Ni15Zn4Sn (P4/mmm, tetragonal) | r2SCAN meta-GGA | average QTAIM atomic volume of Ni: 11.4 Å³ | average QTAIM atomic volume of Zn: 10.5 Å³ | average QTAIM atomic volume of Sn: 14.4 Å³
TiTe5 (Cm, monoclinic) | r2SCAN+rVV10 | average QTAIM atomic volume of Ti: 11.0 Å³ | average QTAIM atomic volume of Te: 34.8 Å³
Na2CrNpO6 (P2_1/c, monoclinic) | r2SCAN meta-GGA | magnitude of the spin contribution to the chromium magnetic moment in the presence of SOC: 1.63 μB | magnitude of the spin contribution to the neptunium magnetic moment in the presence of SOC: 1.00 μB | net spin moment μ_S from a spin-orbit calculation: 2.94 μB per formula unit
Y3Si2S8Br (C2/c, monoclinic) | r2SCAN meta-GGA | per-atom electron population of the occupied Y(4d) states: 1.6 | per-atom electron population of the occupied Si(3p) states: 2.2 | per-atom electron population of the occupied S(3p) states: 4.7 | centroid of the occupied S 3p PDOS (E_VBM = 0): -2.30 eV | per-atom electron population of the occupied Br(4p) states: 5.4 | centroid of the occupied Br 4p PDOS (E_VBM = 0): -1.48 eV
Cu2Ge2AsP3 (C2) | r2SCAN meta-GGA | average volume per atom: 19.2 A^3/atom
CsAgFeF6 (Pnma) | r2SCAN+U | per-atom electron population of the occupied F(2p) states: 5.7 | centroid of the occupied F 2p PDOS (E_VBM = 0): -2.89 eV
C4H6ClN3O5 (Pca21) | r2SCAN+rVV10 | average volume per atom: 9.7 A^3/atom [experimental value: volume = 9.95 Å³/atom (100 K, diffraction)]
K3CrPu2Se6 (C2/m, monoclinic) | r2SCAN+rVV10 | ΔE_f: -1.55 eV per atom
Ca2AlTaO6 (C2/m) | r2SCAN meta-GGA | first-neighbor distance r(Al–O): 1.90 angstrom | first-neighbor distance r(Ta–O): 1.98 angstrom | first-neighbor distance r(Ca–O): 2.34 angstrom
K4OSe (P2_1/c, monoclinic) | r2SCAN+rVV10 | average volume per atom: 29.3 A^3/atom
La6ZnIn5 (Cmmm) | r2SCAN meta-GGA | perceptual lightness L*: 82 | a* value: -5 | color parameter b*: 2 | CIELAB chroma C*: 5
YRuPd2B (P4/mmm, tetragonal) | r2SCAN meta-GGA | ε″ (interband, 0.5 eV): 23 | ε″ (interband, 0.75 eV): 25 | ε″ (interband, 1 eV): 30 | ε″ (interband, 1.25 eV): 27 | ε″ (interband, 1.5 eV): 26 | ε″ (interband, 2 eV): 24